Computed values

DFT-r2SCAN run on Ag2CdZn3AlGaS8 [P1] finished: average electronic part of the relative permittivity = 5.530, directionally averaged long-wavelength refractive index = 2.352
DFT-r2SCAN run on BaCa2I2Br4 [C2] finished: average electronic part of the relative permittivity = 3.088, directionally averaged long-wavelength refractive index = 1.757
r²SCAN+D4 run on Ba2Ga2Al2Se5S3 [P1] finished: average electronic part of the relative permittivity = 4.843, directionally averaged long-wavelength refractive index = 2.201
DFT-r2SCAN run on BaNbNO2 [P4mm] finished: average electronic part of the relative permittivity = 5.358, directionally averaged long-wavelength refractive index = 2.315
DFT-PBEsol run on Ba6Se3Te2S [C2/m] finished: average electronic part of the relative permittivity = 5.728, directionally averaged long-wavelength refractive index = 2.393
DFT-PBEsol run on cubic hafnium(IV) nitride [I-43d] (remark: doubtful) finished: average electronic part of the relative permittivity = 11.66, directionally averaged long-wavelength refractive index = 3.415
DFT-PBEsol run on β-gallium(III) selenide [Cc], +3% biaxial strain in the (010) plane (remark: doubtful) finished: average electronic part of the relative permittivity = 8.345, directionally averaged long-wavelength refractive index = 2.889; vs observed: unstrained Ga2Se3 (F-43m): refractive index 2.7 (Wemple-DiDomenico fit to the index from reflectance below the gap); unstrained Ga2Se3 (phase not stated): electronic permittivity 8.9
DFT-r2SCAN run on rutile magnesium fluoride [P42/mnm] finished: average electronic part of the relative permittivity = 1.951, directionally averaged long-wavelength refractive index = 1.397, Δn (n_e − n_o) = 0.013; vs observed: electronic permittivity 1.9 (rutile), refractive index 1.38 (at 500 nm), size of the birefringence 0.012 (single crystal, at 589.3 nm)
DFT-r2SCAN run on HfZrO4 [Pmn21] finished: average electronic part of the relative permittivity = 5.539, directionally averaged long-wavelength refractive index = 2.354
DFT (LDA) run on BaSiN2 [I-42d] finished: average electronic part of the relative permittivity = 6.229, directionally averaged long-wavelength refractive index = 2.496, Δn (n_e − n_o) = -0.109
DFT-PBEsol run on Cs4K3RbTe4 [P-43m] finished: average electronic part of the relative permittivity = 3.607, directionally averaged long-wavelength refractive index = 1.899, Δn (n_e − n_o) = 0.000
DFT-PBEsol run on Ca2Cu4Se3S [Cm] (remark: doubtful) finished: average electronic part of the relative permittivity = 9.787, directionally averaged long-wavelength refractive index = 3.128
DFT-r2SCAN run on LuInV2O8 [I-4] finished: average electronic part of the relative permittivity = 5.086, directionally averaged long-wavelength refractive index = 2.255, Δn (n_e − n_o) = -0.127
DFT (LDA) run on CaInO6I [P312] finished: average electronic part of the relative permittivity = 3.561, directionally averaged long-wavelength refractive index = 1.887, Δn (n_e − n_o) = -0.162
DFT-PBEsol run on rubidium aluminate [I-42d] finished: average electronic part of the relative permittivity = 2.912, directionally averaged long-wavelength refractive index = 1.706, Δn (n_e − n_o) = -0.010
DFT-PBEsol run on Ca4BiSe2I [I4/mmm], on the lattice of Ca4BiTe2I (remark: doubtful) finished: average electronic part of the relative permittivity = 7.161, directionally averaged long-wavelength refractive index = 2.676
AK13 run on As2SSe2 [C2/m] finished: average electronic part of the relative permittivity = 11.91, directionally averaged long-wavelength refractive index = 3.451; vs observed: As2SSe2 (amorphous): refractive index 2.7 (at 1550 nm)
DFT-PBEsol run on Ti2N2O [Cmc21] finished: average electronic part of the relative permittivity = 6.008, directionally averaged long-wavelength refractive index = 2.451
DFT-r2SCAN run on Ba2Se2S [P-1] finished: average electronic part of the relative permittivity = 6.285, directionally averaged long-wavelength refractive index = 2.507
DFT-r2SCAN run on Mg2AsN3 [Cmc21] finished: average electronic part of the relative permittivity = 4.403, directionally averaged long-wavelength refractive index = 2.098
EV93 run on LiNbO3-type ZnSnO3 [R3c] finished: average electronic part of the relative permittivity = 4.411, directionally averaged long-wavelength refractive index = 2.100
DFT-PBEsol run on Mg2Cd3ZnO6 [C2] (remark: doubtful) finished: average electronic part of the relative permittivity = 3.913, directionally averaged long-wavelength refractive index = 1.978
DFT-r2SCAN run on Li2AgPS4 [I-42m] finished: average electronic part of the relative permittivity = 4.870, directionally averaged long-wavelength refractive index = 2.207, Δn (n_e − n_o) = -0.182
EV93 run on HgZn3S4 [P-43m] finished: average electronic part of the relative permittivity = 5.931, directionally averaged long-wavelength refractive index = 2.435, Δn (n_e − n_o) = 0.000
r²SCAN+D3(BJ) run on SrAl2SnO6 [R-3] finished: average electronic part of the relative permittivity = 2.943, directionally averaged long-wavelength refractive index = 1.716, Δn (n_e − n_o) = -0.084
DFT-PBEsol run on Li3NbO4 [I4/mmm], +0.75% biaxial strain in the (110) plane (remark: doubtful) finished: average electronic part of the relative permittivity = 4.910, directionally averaged long-wavelength refractive index = 2.216
DFT-PBEsol run on ScIn2AlN4 [Cmmm] (remark: doubtful) finished: average electronic part of the relative permittivity = 8.683, directionally averaged long-wavelength refractive index = 2.947
r²SCAN+D3(BJ) run on BaSrLuBiO6 [F-43m] finished: average electronic part of the relative permittivity = 4.396, directionally averaged long-wavelength refractive index = 2.097, Δn (n_e − n_o) = 0.000
AM05 run on NaLiZrF6 [P312] finished: average electronic part of the relative permittivity = 2.218, directionally averaged long-wavelength refractive index = 1.489, Δn (n_e − n_o) = 0.010
r²SCAN+D3(BJ)-ATM run on Cs2Na3LiF6 [C2] finished: average electronic part of the relative permittivity = 2.126, directionally averaged long-wavelength refractive index = 1.458
DFT-PBEsol run on Be2SiGeP3Sb [P1] (remark: doubtful) finished: average electronic part of the relative permittivity = 12.20, directionally averaged long-wavelength refractive index = 3.493
DFT-PBEsol run on Sr2Ca4GeO8 [I4/mmm] finished: average electronic part of the relative permittivity = 3.689, directionally averaged long-wavelength refractive index = 1.921, Δn (n_e − n_o) = 0.006